[r2SCAN+U+V (U and V by linear response)] ClOTi [#59], element: Ti: largest moment of an atom by r2SCAN+U+V = 0.70 μB
[HSE06] Rb2ScGaF6 (rubidium scandium gallium fluoride) [#225]: calculated band gap = 5.49 eV
[r²SCAN] Tl2OsBr6 (thallium osmium bromide) [#87]: calculated band gap = 0.24 eV
[PBEsol against the same structure] pyrochlore Y2Ti2O7 [Fd-3m], compare: structure: energy in PBEsol above the lower structure in its try's report = 17 meV per atom
[r²SCAN] CoNi2Al4 [P4/mmm]: net moment = 0.00 μB/atom
[r²SCAN] Y3Pt5Al6 [Immm]: density = 9.04 g/cm³, energy above competing phases = 106 meV/atom, cohesive energy = 5.53 eV/atom, states at Fermi level = 0.40 per eV per atom
[r²SCAN] Ni-Cu-Al compound Ni4CuAl8 [#166]: net moment = 0.00 μB/atom
[GGA-PBE] RhNbO4 (rhodium niobium oxide) [#109]: density = 6.29 g/cm³, energy above competing phases = 23 meV/atom, cohesive energy = 6.04 eV/atom
[HSEsol] MgAl2Se4 (magnesium aluminum selenide) [#164]: energy of formation = -1.10 eV/atom
[r2SCAN+U] CsMnCl3 [P63/mmc]: largest atomic moment = 4.49 μB, magnetisation = 0.00 T, lead of parallel spins over the best other order = -24 meV per magnetic atom
[r²SCAN] Sr2Ru3O10 (strontium ruthenium oxide) [#12]: calculated least direct gap = 0.31 eV
[the learned potential PET-MAD, at its own relaxed structure and not DFT's] Cs3Pd7P5 [Cm]: volume, as a learned potential alone relaxes it = 25.59 Å³ per atom, formation energy, as a learned potential alone relaxes it = -0.536 eV per atom, energy above rivals, as a learned potential alone relaxes it = 59 meV per atom
[r2SCAN+D4] AgBiI2Te [#156]: density = 6.21 g/cm³, energy above competing phases = 35 meV/atom
[r2SCAN+U] Cr2O3 (chromium oxide) [#148]: volume = 10.1 Å³/atom; vs measured: Cr2O3 (R-3c): volume 9.66 Å³/atom (diffraction)
[r²SCAN] Co-Ni-Ir compound Co4NiIr [#174]: energy of formation = -0.01 eV/atom
[GGA-PBE] B4S4V5 [#6]: volume = 11.8 Å³/atom
[r²SCAN] Ca-Ni-Cd compound Ca6NiCd2 [#71]: largest atomic moment = 0.07 μB, magnetisation = 0.00 T, size of the spin polarisation at Fermi level = 0.0 %, lead of parallel spins over the best other order = 1 meV per magnetic atom
[r2SCAN+D4] Br3Si [#12]: calculated band gap = 4.54 eV
[r2SCAN+rVV10] Br5Re3S2 [#146]: density = 5.79 g/cm³, cohesive energy = 4.30 eV/atom
[HSE06] ordered Na0.75Li0.25ReO4 [#215]: energy of formation = -1.81 eV/atom
[r2SCAN+U] brannerite-type CdO6V2: density = 4.81 g/cm³, energy above competing phases = -13 meV/atom; vs measured: density 4280 kg/m³
[r²SCAN] Rb3MgH5 (rubidium magnesium hydride) [#140]: calculated band gap = 3.46 eV
[r2SCAN+D4] Br3H3NP [#12]: energy of formation = -0.36 eV/atom
[HSE06] pyrochlore Lu2O7V2: net moment = 0.18 μB/atom; vs measured: saturation moment per atom 0.169 μB (pyrochlore, 4.2 K)
[HSE06] Cs2AgF6 (cesium silver fluoride) [#139]: largest atomic moment = 0.38 μB, magnetisation = 0.00 T, lead of parallel spins over the best other order = 0.0 meV per magnetic atom
[r2SCAN+rVV10] LaI3 (lanthanum iodide) [#176]: net moment = 0.00 μB/atom
[r²SCAN] Sr3NiFeO7 (strontium nickel iron oxide) [#107]: volume = 12.1 Å³/atom
[a learned potential, which relaxed it where DFT didn't] AlH3O5Ti [#8]: volume, as a learned potential alone relaxes it = 8.82 Å³ per atom, formation energy, as a learned potential alone relaxes it = -2.284 eV per atom, energy above rivals, as a learned potential alone relaxes it = 91 meV per atom
[r²SCAN] BrMg8RbSe8 [#26]: density = 3.31 g/cm³, energy above competing phases = 15 meV/atom, cohesive energy = 3.51 eV/atom
[GGA-PBE] Ba2TiSnO6 [P4/mmm]: net moment = 0.00 μB/atom
[HSE06] BLiO2 [#36]: calculated least direct gap = 7.14 eV; vs measured: BLiO2 (P21/c): optical gap 7.56 eV (vacuum-UV transmission cutoff)
[r2SCAN+U] Li2Ni3IrO8 (lithium nickel iridium oxide) [#12]: density = 5.98 g/cm³, energy above competing phases = 19 meV/atom, states at Fermi level = 0.22 per eV per atom